Computed values

Task: estimate the PBE result for HfIn₈SiO₁₆ (#2) (at 6 GPa).
Answer: electron effective mass m* 0.23 m₀

Q: What does PBEsol give for Pb₂IrMnY₂ (#115) (on the lattice of Y2MnCoPb2)?
A: The net magnetic moment μ is 0.59 μ_B/atom.

Task: estimate the MACE-MPA-0 (machine-learned potential) result for CoIr₅Si₂Ge (#6) (remark: without LO-TO splitting).
Answer: highest phonon wavenumber at q = 0 (without LO–TO splitting) 407 1/cm

Task: estimate the PBE0 result for ordered CuScS₁.₅Se₀.₅ (#5) (-3% uniaxial strain along [100]).
Answer: calculated bandgap energy 2.85 eV

Q: What does PBEsol give for In₃Ta₂ (#83)?
A: The E_f is 0.23 eV atom⁻¹.

Q: What does HSE03 give for YPS₄ (#82)?
A: The calculated Eg (direct) is 2.790 eV.

Task: estimate the WC result for YKS₂ (#166) (+1.5% uniaxial strain along [11-20]).
Answer: calculated bandgap energy 2.14 eV
In the lab, YKS2 (R-3m) shows a band gap of 4.01 eV (doped, band edge in photoluminescence excitation).

Q: What does optB88-vdW give for AuCdSn2 (P-6m2) (-2.4% uniaxial strain along [11-20])?
A: The D(E) averaged from about 0.2 eV below to about 0.2 eV above EF is 0.473 states/eV per atom.

Q: What does optB88-vdW give for Fe₃Mn₂ (#69) (-2.4% biaxial strain in the (001) plane)?
A: The net magnetic moment μ is 1.49 μ_B/atom.

Task: estimate the r²SCAN result for TaTi4C5 (R-3m) (+1.5% uniaxial strain along [0001]).
Answer: V/N 10.5 Å³/atom

Task: estimate the WC result for NiCo₇Fe₈ (#123).
Answer: D(E) averaged from about 0.4 eV below to about 0.4 eV above EF 0.832 states/eV per atom, spin polarization around the Fermi energy -61.95 % and largest atomic spin magnetic moment 2.776 μB

Q: What does MS2 give for ordered InSb₀.₂₅As₀.₇₅ (#215)?
A: The calculated bandgap energy is 0.00 eV.